| crystal | space group | case | experiment | method | remark | result |
|---|---|---|---|---|---|---|
| Ge2InSbTe5 | P3m1, No. 156 | - | - | PBE+SOC | doubtful: it includes the strain energy of another functional's geometry | E_f -0.15 eV/atom |
| NaCl-type BaSe | - | - | highest zone-centre phonon = 100 cm⁻¹ (infrared reflection TO mode) | DFT (r2SCAN) | without LO-TO splitting | highest Γ-point phonon frequency 108 1/cm |
| Hf2TiMoSi4 | Pm | - | - | SevenNet-l3i5 (machine-learned potential) | without LO-TO splitting | highest Γ-point phonon frequency 450 1/cm |
| B2 BrK | - | - | BrK (Fm-3m): Young's modulus = 27 GPa, Poisson's ratio = 0.28 (polycrystal, 298 K); BrK (NaCl structure, Fm-3m): shear modulus = 7.86 GPa (polycrystal, 298 K, Voigt-Reuss-Hill average of single-crystal constants, from single-crystal elastic constants) | PET-MAD-S 1.6 (machine-learned potential) | - | shear modulus (VRH average) 6.70 GPa; Hill-averaged Young's modulus 17.64 GPa; C11 42.09 GPa; C12 2.97 GPa; C44 2.62 GPa; VRH Poisson's ratio 0.316 |
| BrCsI5RbSi | Imm2, No. 44 | +2.4% biaxial strain in the (001) plane | - | HSE06@PBE | - | calculated electronic band gap 1.19 eV |
| ordered Mg0.5Zn0.5In2O4 | F-43m, No. 216 | - | - | DFT (PBEsol) | - | m_e* 0.21 m_0 |
| ordered Zr0.5Ti0.5MoSi2 | Pmm2, No. 25 | - | - | DFT (r2SCAN) | - | E_f -0.32 eV/atom |
| oP10-B4Fe | - | - | volume = 7.28 Å³/atom (diffraction) | DFT (r2SCAN) | - | average volume per atom 7.1 A^3/atom |
| AsCd2Cl | R3m, No. 160 | - | - | DFT-LDA | - | calculated electronic band gap 0.00 eV |
| GeSiW | Cm, No. 8 | - | - | SevenNet-l3i5 (machine-learned potential) | - | shear modulus (VRH average) 91.58 GPa; Hill-averaged Young's modulus 238.4 GPa; VRH Poisson's ratio 0.302; v_L (polycrystal) 5.458 km/s; S-wave velocity of the polycrystalline material 2.909 km/s; elastic Debye temperature θ_D 396.3 K |
| ReAl | P4/mmm | on the lattice of MnAl | - | r2SCAN+rVV10 | - | density of states within about 0.2 eV of the Fermi energy 0.978 states/eV per atom; average Fermi velocity 5.964 10⁵ m/s; C11 245.8 GPa; C12 381.8 GPa; C13 370.5 GPa; C33 116.0 GPa |
| GeNiPtSi | Pmc2_1, No. 26 | +1.5% shear strain between [001] and [100] | - | DFT (PBEsol) | - | mean NN distance 2.338 Å; shortest Pt nearest-neighbour distance 2.357 Å; longest Pt–neighbour distance in the first coordination sphere 2.853 Å |